DFT results

crystal & space group & system & method & remark & result & measured \\
\hline
Bi$_{3}$Sr$_{4}$SbO$_{14}$ & C2/m & - & SevenNet-l3i5 (machine-learned potential) & - & average volume per atom 15.4 Å³ per atom & - \\
pyrite-type GeN$_{2}$ & - & (001) biaxial strain, ε = +1% & GW (G0W0 from PBEsol) & - & calculated bandgap energy 3.51 eV & - \\
In$_{6}$PAs$_{5}$ & C222 & biaxially strained by +3% in the (100) plane, cell otherwise fixed & GGA-PBEsol & - & strain energy 17.09 meV/atom; mean biaxial stress (tension positive) 3.360 GPa & - \\
MoNiF$_{6}$ & R-3 & - & M06-SX & - & calculated minimum direct band gap 2.931 eV; largest on-site spin moment 1.829 Bohr magnetons & - \\
Zn$_{3}$FeLu$_{4}$ & P4/mmm & - & r²SCAN+rVV10 & - & average volume per atom 19.4 Å³ per atom & - \\
ordered Ga$_{0.875}$Al$_{0.125}$N & Cm & external pressure of 2 GPa & mBJ & - & electron effective mass 0.26 m_0 & - \\
NbTi & Pmmn & - & HISS+SOC & - & average volume per atom 17.5 Å³ per atom & - \\
Cu$_{7}$S$_{5}$SeTe & R3m & external pressure of 12 GPa & GGA-PBEsol & - & average volume per atom 16.1 Å³ per atom & - \\
In2Ga2AsSb3 & R-3m & - & SevenNet-0 (machine-learned potential) & - & modulus of rigidity (Hill average) 16.72 GPa; Hill-averaged Young's modulus 45.13 GPa; elastic constant C$_{11}$ 71.67 GPa; elastic constant C$_{12}$ 37.32 GPa; elastic constant C$_{13}$ 42.52 GPa; elastic constant C$_{33}$ 61.81 GPa & - \\
Mg2ZrRh4Ge & P4/mmm & - & GGA-PBEsol & - & heat of formation -0.71 eV/atom & - \\
RuAl3 & P63/mmc & -2% biaxial strain in the (11-20) plane & GGA-PBEsol & - & DOS within ~0.2 eV of E$_{F}$ 0.281 states/eV per atom; strain energy 11.62 meV/atom; mean biaxial stress (tension positive) -6.307 GPa & - \\
Y$_{2}$SeO$_{5}$ & Aem2 & - & rVV10 & - & direction-averaged hole mass m$_{h}$ (harmonic mean) 1.958 m_0 & - \\
Fe$_{2}$RuBi$_{3}$O$_{9}$ & C2/m & - & BEEF-vdW & doubtful: it includes the strain energy of another functional's geometry & heat of formation -1.02 eV/atom & - \\
InNbTaGe & P-3m1 & - & WC & - & calculated bandgap energy 0.00 eV & - \\
Bi$_{2}$Hg$_{3}$S$_{2}$Cl$_{8}$ & C2/m & (100) biaxial strain, ε = -0.8% & r²SCAN+D3(BJ) & - & cell length a 13.09 Å; b-axis lattice constant 7.367 Å; c-axis length 9.216 Å; density ρ 5.733 g cm⁻³; ⟨d$_{NN}$⟩ 2.585 Å; shortest Hg–X distance (X in the first shell) 2.398 Å & Bi2Hg3S2Cl8 (C2/m): a = 12.938, b = 7.383, c = 9.261 Å (on the paper's own axes); unstrained Bi2Hg3S2Cl8 (monoclinic): density 5.744 g/cm³ (X-ray density) \\
Pd$_{6}$CuCr & P4/mmm & - & MACE-MPA-0 (machine-learned potential) & not the ground state & average volume per atom 14.9 Å³ per atom & - \\
ZnTlGaSe2Te2 & C2 & on the lattice of ZnInGaSe2Te2 & GGA-PBEsol & - & Debye characteristic temperature from elastic data 184.3 K & - \\
antiperovskite Sc3InN & Pm-3m & +0.5% uniaxial strain along [001] & r2SCAN meta-GGA & - & DOS within ~0.2 eV of E$_{F}$ 0.483 states/eV per atom; strain energy 0.248 meV/atom; uniaxial normal stress (compression negative) 1.008 GPa & - \\
In$_{4}$AuLiLa$_{2}$ & Amm2 & - & HSE06 hybrid DFT & - & calculated bandgap energy 0.00 eV & - \\
Zr$_{3}$C$_{2}$ & P4/mbm & lattice fixed to that of Zr$_{3}$B$_{2}$ & GGA-PBEsol & - & DOS within ~0.2 eV of E$_{F}$ 0.687 states/eV per atom & - \\
AlGaO$_{3}$ & P2/m & - & AM05 & doubtful: it includes the strain energy of another functional's geometry & heat of formation -2.19 eV/atom & - \\
Al$_{3}$Cu$_{2}$CoTaScLi & Pm & (001) biaxial strain, ε = -1.6% & HSE06 hybrid DFT & - & average volume per atom 14.9 Å³ per atom & - \\
TiTaSe$_{4}$ & P-3m1 & - & DFT-LDA & - & DOS within ~0.2 eV of E$_{F}$ 0.484 states/eV per atom & - \\
In$_{2}$MgSiN$_{4}$ & I-42m & - & SevenNet-0 (machine-learned potential) & - & modulus of rigidity (Hill average) 65.40 GPa; Hill-averaged Young's modulus 169.3 GPa; elastic constant C$_{11}$ 191.2 GPa; elastic constant C$_{12}$ 100.8 GPa; elastic constant C$_{13}$ 114.8 GPa; elastic constant C$_{33}$ 191.8 GPa & - \\